Calculated properties

* C4H11GaN2S2 in P21/c: r2SCAN+rVV10 atomic volume 9.7 Å³/atom [lab value: volume = 9.99 Å³/atom (298 K, diffraction)]
* RbFeRhAs2 in I-4m2: DFT (r2SCAN) atomic volume 22.6 Å³/atom
* Co3O16P4Sn in Pm: r2SCAN+U atomic volume 11.5 Å³/atom
* PdAg4Au5 in P4/mmm: DFT (r2SCAN) atomic volume 17.1 Å³/atom